Compound; Space group; System; Functional; Remark; Calculated Eg [eV]; experimental value
orthorhombic GaAl2N3; Imm2; -; HSE06; -; 4.5; GaAl2N3 (alloy, P63mc): band gap 4.87 eV (film, optical transmittance and reflectance)
YVOSe2; C2/m; at 5 GPa; PBEsol; -; 0.0; -
tetragonal MgZnGeS4; I-4; uniaxial ε_[110] = +2.4%, ε⊥ = 0; mBEEF; -; 2.9; -
SnC; P3m1; +2.4% biaxial strain in the (0001) plane, other dimensions held; optB88-vdW; doubtful: the pseudopotential, basis or grid may have caused an error; 1.2; -
monoclinic Zn3SSe2; Cc; -; r2SCAN; -; 2.1; -
Ga2AsSb; Cm; -3% uniaxial strain along [100]; LDA; doubtful: the gap is so narrow that the bands may be crossed or inverted; 0.1; unstrained GaAs0.5Sb0.5 (alloy, F-43m): band gap 0.81 eV
tetragonal Ni5AsTe2; I4/mmm; -; HSE06; -; 0.0; -
tetragonal LiCaAs; P4/nmm; -; evGW0@r2SCAN; -; 2.1; -
La2FeCoO6; R-3; -; optB88-vdW+SOC; -; 0.2; -
tetragonal ZnNi2In; P4/mmm; -; HSE06; -; 0.0; -
orthorhombic GeS; -; sheared by +3% between the [010] and [100] axes; r2SCAN+rVV10; -; 1.3; unstrained GeS (Pnma): band gap 1.6 eV
chalcopyrite CuAlS2; I-42d; -; HSE06; -; 3.2; band gap 3.5 eV (optical absorption and thermoreflectance)
rhombohedral In2Al5As4Bi3; R3m; in the In2Al5As4Sb3 lattice; HSE12; -; 0.0; -
tetragonal PbInN; P4/nmm; -; HSE06; -; 0.0; -
monoclinic Hf2TiSe4S2; C2/m; -; HISS; -; 1.2; -
tetragonal Nb3V3Al2; I4mm; -; TM; doubtful: the cell isn't fully relaxed; 0.0; -